First-principles data

hexagonal diamond silicon (P6$_{3}$/mmc) (+1% [0001] uniaxial strain) was studied in WC, where its volume per atom equals 20 Å³/atom. When unstrained Si (Fd-3m) is measured, the volume is 20.02 Å³/atom (298 K, diffraction).
Ti3S (Cmcm) was studied in LDA, where its volume per atom equals 14 Å³/atom.
Within PBEsol, tetragonal yttrium niobate (+0.75% [001] uniaxial strain) is found to have a volume per atom of 12 Å³/atom. In experiments on unstrained YNbO4 (C2/c), the volume is 12.22 Å³/atom (diffraction).
Within WC, rock-salt tin telluride (Fm-3m) is found to have a volume per atom of 32 Å³/atom. Experiment gives SnTe (Fm-3m) a volume of 31.45 Å³/atom (diffraction).
Within r2SCAN+D3(BJ)+SOC, HgTe (F-43m) (+0.5% biaxial strain in the (110) plane) is found to have a volume per atom of 35 Å³/atom. Experimentally, unstrained HgTe (F-43m) has a volume of 34.01 Å³/atom (diffraction).
VMo$_{6}$ intermetallic (R-3m) was studied in PBEsol, where its volume per atom equals 15 Å³/atom.
Within r²SCAN, Cs2CdBr (Cmcm) (remark: doubtful: two programs disagree under PBEsol) is found to have a volume per atom of 53 Å³/atom.
Within HSE06, IrCu (Pm-3m) is found to have a volume per atom of 13 Å³/atom.
Tl2PtCl6 (Fm-3m) was studied in PBEsol, where its volume per atom equals 25 Å³/atom. When Tl2PtCl6 (Fm-3m) is measured, the volume is 25.79 Å³/atom (diffraction).
Within PBEsol, TiCoAgCu intermetallic (F-43m) is found to have a volume per atom of 13 Å³/atom.
Within PBEsol, scandium hafnium nitride (ScHfN) (P-6m2) is found to have a volume per atom of 15 Å³/atom.
Within LAK, P$_{2}$O$_{2}$S (P-3m1) is found to have a volume per atom of 17 Å³/atom.
TiIr7 (Fm-3m) (+2% biaxial strain in the (001) plane) was studied in HSE06, where its volume per atom equals 14 Å³/atom.
Within PET-OMat-S+D3(BJ) (machine-learned potential), Cs3WO3F3 (R3) is found to have a volume per atom of 22 Å³/atom.
TaCuAuAgTe$_{4}$ (P222) was studied in HISS, where its volume per atom equals 31 Å³/atom.
MoSiGe (P3$_{2}$12) was studied in AM05, where its volume per atom equals 14 Å³/atom.
Within PBEsol+D3(BJ), magnesium mercury sulfide (Mg$_{3}$HgS$_{4}$) (Cmmm) is found to have a volume per atom of 18 Å³/atom.
CaS$_{2}$ (calcium disulfide) (Immm) was studied in OFR2, where its volume per atom equals 23 Å³/atom.
BaSrGa$_{2}$Al$_{2}$ intermetallic (P4mm) was studied in SevenNet-0 (machine-learned potential), where its volume per atom equals 27 Å³/atom.
Within HSEsol, TiMnRhPb intermetallic (F-43m) is found to have a volume per atom of 15 Å³/atom.
GaIn$_{4}$As$_{2}$P$_{3}$ (R3m) was studied in LDA, where its volume per atom equals 25 Å³/atom.
chalcopyrite CuInS2 (I-42d) was studied in PBEsol, where its volume per atom equals 21 Å³/atom. In the lab, it shows a volume of 21.20 Å³/atom (diffraction).
Within LDA, GaLa$_{2}$SbTe$_{6}$ (Cm) (remark: doubtful: this method may have relaxed the cell to another structure than the given one) is found to have a volume per atom of 34 Å³/atom.
Within PBEsol, Zr$_{2}$AuAg intermetallic (P4mm) is found to have a volume per atom of 19 Å³/atom.
Within GFN1-xTB (tight binding), Ga$_{6}$InP$_{5}$As$_{2}$ (R3m) (-2.25% [11-20] uniaxial strain) is found to have a volume per atom of 23 Å³/atom.
Within OFR2, tin titanium oxide (SnTi$_{2}$O) (Cmmm) is found to have a volume per atom of 15 Å³/atom.
Within HSE06+D3(BJ), hafnium zirconium platinum sulfide (HfZrPtS$_{6}$) (P3m1) ((0001) in-plane biaxial strain of +0.75%) is found to have a volume per atom of 20 Å³/atom.
Within r2SCAN+rVV10, WSn3S6Te2 (P3m1) is found to have a volume per atom of 23 Å³/atom.
lanthanum iron germanide (LaFe$_{2}$Ge$_{2}$) (I4/mmm) was studied in GAM, where its volume per atom equals 17 Å³/atom.
Within PBEsol, GaAl$_{2}$InP$_{2}$Sb$_{2}$ (Pm) is found to have a volume per atom of 26 Å³/atom.
Within LDA, RbCaH2F (P4/mmm) (-0.8% uniaxial strain along [100]) is found to have a volume per atom of 16 Å³/atom.
Within r2SCAN+rVV10, SrAu2GeS2Se2 (C2) is found to have a volume per atom of 25 Å³/atom.